When perovskite CsCaCl₃ is calculated with PBEsol, the average volume per atom is 30.6 Å³/atom.
We ran optB86b-vdW on Na₂Ti₃O₇ in P2₁/m, monoclinic and found that its average volume per atom is 12.1 Å³/atom. When Na2Ti3O7 (P21/m) is measured, the volume is 12.16 Å³/atom (diffraction).
We ran PBEsol on alpha-quartz GeO2 in P3121 and found that its average volume per atom is 13.6 Å³/atom. In experiments on it, the volume is 13.54 Å³/atom (298 K, diffraction).
When zircon-type ErVO₄ is calculated with LDA, the average volume per atom is 12.4 Å³/atom. In the lab, it shows a volume of 13.17 Å³/atom (diffraction).
When Rb₅Li₆B₁₁O₂₂ in C2, monoclinic is calculated with r²SCANh, the average volume per atom is 12.3 Å³/atom. In experiments on Rb5Li6B11O22 (C2), the volume is 12.34 Å³/atom (153 K, diffraction).
When cubic perovskite CaTiO₃ is calculated with RPBE, the average volume per atom is 12.0 Å³/atom. In the lab, CaTiO3 (Pnma) shows a volume of 11.17 Å³/atom (diffraction).
We ran AM05 on Co2TiSi in Fm-3m and found that its average volume per atom is 11.4 Å³/atom.
We ran BLYP on scheelite-type SrMoO₄ and found that its average volume per atom is 15.7 Å³/atom. In experiments on it, the volume is 14.64 Å³/atom (298 K, diffraction).
When dimorphite (As₄S₃) is calculated with rev-vdW-DF2, the average volume per atom is 26.3 Å³/atom. In the lab, it shows a volume of 26.28 Å³/atom (diffraction).
We ran BEEF-vdW on VCl₃ in R-3, rhombohedral and found that its average volume per atom is 25.8 Å³/atom. As measured, VCl3 (R-3) has a volume of 22.62 Å³/atom (diffraction).
We ran HSEsol on CdCl2-type NiI₂ and found that its average volume per atom is 29.9 Å³/atom.
We ran HSEsol on ZrSnS₃ in Pnma, orthorhombic and found that its average volume per atom is 23.6 Å³/atom. In the lab, it shows a volume of 23.63 Å³/atom (295 K, diffraction).
When monoclinic Cu₂GeS₃ is calculated with r²SCAN+D4, the average volume per atom is 18.0 Å³/atom.
When alpha-TiAu is calculated with RPBE, the average volume per atom is 17.6 Å³/atom. In experiments on TiAu (Pm-3m), the volume is 17.23 Å³/atom (diffraction).
When AlB2-type ThSi₂ is calculated with PET-OMATPES (a learned potential that was trained on r²SCAN), at its own relaxed structure and not DFT's, the average volume per atom is 20.4 Å³/atom. Experimentally, it has a volume of 20.38 Å³/atom (diffraction).
When rock-salt LaTe in Fm-3m is calculated with MS2, the average volume per atom is 33.1 Å³/atom. Experimentally, it has a volume of 32.91 Å³/atom (diffraction).